DFT results

According to DFT (r2SCAN), a Ti6HgBi(111) slab in #200 has a work function of 3.6 eV.
At the DFT (r2SCAN) level, a Fe3Ge2(02-21) slab in #166 shows a work function of 4.6 eV.
At the DFT (r2SCAN) level, a RbAg3Sb2(201) slab in #12 shows a work function of 3.4 eV.
According to DFT (r2SCAN), a Ti2MnOs(111) slab in #225 has a work function of 3.6 eV.
At the r2SCAN+rVV10 level, a Pt2CuSn4(10-11) slab in #166 shows a work function of 4.6 eV.
According to DFT-PBEsol, a tricopper arsenide(110) slab in #220 has a work function of 4.5 eV.
According to DFT (r2SCAN), the (102) surface of PrNi2P2 in I4/mmm (no spin) has a work function of 4.0 eV.
According to DFT (r2SCAN), a TiNiRh2(111) slab in #123 (no spin) has a work function of 4.8 eV.
According to DFT (r2SCAN), a Na3SrTa4O12(100) slab in #38 has a work function of 2.1 eV.
According to DFT (r2SCAN), a MgPd2Sn2(101) slab in #59 has a work function of 4.4 eV.
According to r2SCAN+rVV10, a Sb3Te2(01-12) slab in #166 has a work function of 4.3 eV.
At the DFT (r2SCAN) level, a Zr3NbC2N2(01-18) slab in #166 shows a work function of 2.7 eV.
At the DFT (r2SCAN) level, a La2Ni3Ir(10-11) slab in #166 (no spin) shows a work function of 2.8 eV.
At the r2SCAN+rVV10 level, an alpha-titanium(20-21) slab shows a work function of 4.0 eV. As measured, Ti (P63/mmc) has a work function of 4.33 eV.
According to r2SCAN+rVV10, the (010) surface of La2Rh3Sn5 in Ibam has a work function of 3.9 eV.
According to DFT (r2SCAN), a SrAu2O4(121) slab in #88 has a work function of 5.5 eV.
At the r2SCAN+rVV10 level, a LaPt(111) slab in #63 shows a work function of 3.0 eV.
According to DFT (r2SCAN), an Y3Ge2(110) slab in #127 has a work function of 2.8 eV.
At the DFT (r2SCAN) level, the (10-14) surface of MgCu5 in R32 shows a work function of 4.1 eV.
According to DFT (r2SCAN), a LuNiP(10-14) slab in #194 (no spin) has a work function of 3.8 eV.
According to DFT (r2SCAN), a ThCr2Si2-type SrPd2Sb2(103) slab has a work function of 3.9 eV.
At the DFT (r2SCAN) level, an Y2Ir2Ge(010) slab in #15 shows a work function of 3.5 eV.
At the DFT (r2SCAN) level, an Ir3Sn4(100) slab in #62 shows a work function of 4.2 eV.
According to DFT (r2SCAN), the (010) surface of BaSn in Cmcm has a work function of 1.7 eV.
According to DFT (r2SCAN), the (10-13) surface of GeSiTe3 in P-31m has a work function of 4.9 eV.
According to DFT (r2SCAN), a Zr2V3Ru(10-10) slab in #194 has a work function of 3.7 eV.
At the DFT (r2SCAN) level, a HfNi12Ga3(111) slab in #229 shows a work function of 4.7 eV.
According to DFT (r2SCAN), the (011) surface of ScCoAl in Cmcm has a work function of 3.4 eV.
At the DFT (r2SCAN) level, a MnIr3Al4(112) slab in #47 shows a work function of 4.9 eV.
At the DFT-PBEsol level, a chromium monocarbide(100) slab in #225 shows a work function of 4.8 eV.
At the r2SCAN+rVV10 level, a Ni2HfSb(10-13) slab in #194 (no spin) shows a work function of 4.4 eV.
At the DFT (r2SCAN) level, the (116) surface of Au7CdAl2 in I4/mmm shows a work function of 4.7 eV.